First-principles data

compound & space group & functional & result & measured \\
\hline
AlCd₂AgS₄ & I4̄2m & r2SCANh & high-frequency dielectric constant 5.06; min ω_opt(Γ) 44 1/cm; highest zone-centre phonon wavenumber with the longitudinal-optical (LO) correction 464 1/cm & - \\
wurtzite-derived Zn₂PN₃ & - & HSEsol & high-frequency dielectric constant 4.77; min ω_opt(Γ) 136 1/cm; highest zone-centre phonon wavenumber with the longitudinal-optical (LO) correction 1136 1/cm & - \\
TaBaF₇ & Pa3̄ & r2SCAN0 & high-frequency dielectric constant 2.37; min ω_opt(Γ) 42 1/cm; highest zone-centre phonon wavenumber with the longitudinal-optical (LO) correction 673 1/cm & - \\
MoLaO₄ & P2₁/c & r2SCANh & high-frequency dielectric constant 5.49; min ω_opt(Γ) 67 1/cm; highest zone-centre phonon wavenumber with the longitudinal-optical (LO) correction 869 1/cm & - \\
ordered GaSe₀.₅S₀.₅ & P3̄m1 & DFT-r2SCAN & high-frequency dielectric constant 6.33 & GaSe0.5S0.5 (alloy, P63/mmc): electronic permittivity = 6.21 (single-oscillator fit of optical refractive index) \\
Ca3Ti2O7 & Cmc21 & r2SCANh & high-frequency dielectric constant 4.58; min ω_opt(Γ) 110 1/cm; highest zone-centre phonon wavenumber with the longitudinal-optical (LO) correction 824 1/cm & - \\
LiGaSn2Se6 & Cc & HSEsol & high-frequency dielectric constant 5.64; min ω_opt(Γ) 31 1/cm; highest zone-centre phonon wavenumber with the longitudinal-optical (LO) correction 282 1/cm & - \\
WMn₃O₆ & R3̄ & HSE06, on the structure from r2SCAN+U & high-frequency dielectric constant 4.75 & - \\